Calculated properties

Crystal, Space group, Case, measured, Method, Calculated energy band gap [eV]
Al3AuRh2Zr3, No. 189, -, -, r²SCAN, 0.0
Ra2Sn, Fm-3m, "(111) surface, 4.9 Å film", -, HSE06, 0.2
GaInSeTe, No. 156, -, -, HSE06+D3, 0.7
Sn2PdCa, No. 63, -, -, PBEsol, 0.0
InHf5, No. 189, "(10-10) surface plane, 9.4 Å film", -, r²SCAN, 0.0
Cd2MgSe3, No. 164, "(10-10) surface plane, 13.7 Å film", -, PBEsol, 0.5
SnNi2Hf2, No. 136, "(100) surface plane, 10.5 Å film", -, HSE06, 0.0
ScYLa2O6, No. 146, -, -, r²SCANh, 5.4
V2Sr2O7, No. 12, "(110) surface plane, 5.9 Å film", "bulk V2Sr2O7 (P-1): band gap = 2.97 eV (powder, UV-visible absorption edge)", HISS+SOC, 5.7
Rh9Sc2La, No. 12, "(100) surface plane, 4.2 Å film", -, r²SCAN, 0.0
CdAlSbSe, R3m, "(11-20) surface, 6.5 Å film", -, HSE12s, 1.5
RuBa2O2Se2, No. 12, -, -, HSE12s, 1.5
Cu5PdY6, No. 65, "(010) surface plane, 7.3 Å film", -, HSE06, 0.0
In8AuAg3, No. 89, -, -, HSE03, 0.0
GaZn2Ag, No. 123, "(110) surface plane, 4.8 Å film", -, HISS, 0.0
BeH2, No. 122, "(110) surface plane, 8.3 Å film", -, PBEsol+D3, 3.4